Computed values

post-perovskite calcium iridate / PBE+D3 / formation energy per atom: -1.75 eV per atom
Yb2Ti2O7 (space group Fd-3m) / r2SCAN+rVV10 / volume per atom: 11.3 Å³/atom [observed: volume 11.48 Å³/atom (293 K, diffraction)]
cubic nickelous oxide (space group Fm3̄m) / r2SCAN+rVV10 / C33: 419 GPa / C44: 80.6 GPa / C66: 80.6 GPa [observed: C44 105 GPa (298 K, ultrasonic)]
KPb2Cl5 (space group P21/c) / DFT-PBEsol (remark: it relaxed far from the starting structure) / bulk modulus B_0: 26 GPa
rhombohedral CsGeCl3 (space group R3m), on the r2SCAN+rVV10 structure / G₀W₀@HSE06 / calculated bandgap: 3.53 eV
AlTi₂C MAX phase / LAK / effective isotropic shear modulus μ: 126 GPa / Young's modulus (isotropic average): 295 GPa / Poisson's ratio (polycrystalline average): 0.168 / C11: 328 GPa / C12: 65.1 GPa / C13: 62.6 GPa [observed: shear modulus 118 GPa, Young's modulus 278 GPa (MAX phase, hexagonal), Poisson's ratio 0.19]
orthorhombic VAg₂I₃O₁₁ (space group Pbca) / r2SCAN+D4 / a-axis length: 7.067 angstrom / unit cell dimension b: 34.787 angstrom / unit cell dimension c: 7.757 angstrom
B3 beryllium telluride / BLYP / bulk modulus B_0: 51 GPa [observed: bulk modulus 66.8 GPa (zinc blende (B3), powder, 300 K)]
hexagonal copper(II) sulphide / B3LYP (remark: without LO-TO splitting) / highest-frequency Γ mode without LO–TO splitting: 475 cm⁻¹ [observed: CuS (hexagonal covellite, P63/mmc): highest zone-centre phonon 474.6 cm⁻¹ (powder, nanostructure, Raman spectroscopy)]
brucite (MDH) / rVV10 / formation energy per atom: -1.86 eV per atom [observed: formation enthalpy -924.54 kJ/mol (298.15 K)]
GaCl3 (space group C2/m) / HSE06+D3 / formation energy per atom: -1.30 eV per atom [observed: formation enthalpy -525 kJ/mol (298 K, thermochemical tables)]
chalcopyrite cadmium silicon diarsenide (space group I4̄2d) / PBE+D3 / electronic contribution to the dielectric constant: 13.4 [observed: electronic permittivity 11.6 (in the basal plane)]
cubic mercury thioindate (space group Fd3̄m) / vdW-DF2 / volume per atom: 26.2 Å³/atom [observed: volume 22.57 Å³/atom (diffraction)]
orthorhombic manganese metagermanate (space group Pbca) / DFT (r2SCAN) / longitudinal wave velocity v_l: 5.79 km/s / v_T: 3.04 km/s / θ_D: 438 K [observed: Debye temperature 230 K (orthopyroxene (enstatite type), calorimetric, from heat capacity between 15.6 and 29 K); MnGeO3 (ilmenite structure, R-3): longitudinal speed of sound 6.96 km/s (polycrystal), transverse speed of sound 3.61 km/s (polycrystal)]
cubic Laves phase Fe₂Zr / rVV10 / C33: 225 GPa / C44: 81.7 GPa / C66: 81.7 GPa
2H-stannic sulfide (space group P3̄m1) / revPBE (remark: it relaxed far from the starting structure; the highest polar mode's) / Γ-point TO mode frequency: 333 cm⁻¹